Simulation summary

| Formula | Symmetry | Case | experiment | Method | Average volume per atom [Å3/atom] |
|---|---|---|---|---|---|
| Ti<sub>2</sub>Nb<sub>2</sub>VN<sub>5</sub> | I4mm, No. 107 | biaxial ε<sub>∥</sub> = -2%, (100) plane | - | PBEsol | 9.5 |
| Ti<sub>2</sub>HfCN<sub>2</sub> | Immm, No. 71 | at 12 gigapascals | - | PBE | 10.2 |
| alpha-SnO | P4/nmm, No. 129 | biaxial ε<sub>∥</sub> = -2.4%, (001) plane | unstrained SnO (P4/nmm): volume = 18.13 Å³/atom (296 K, diffraction) | PBE+D3(BJ) | 16.9 |
| Ga3P2As | Cm | - | - | PBEsol | 20.9 |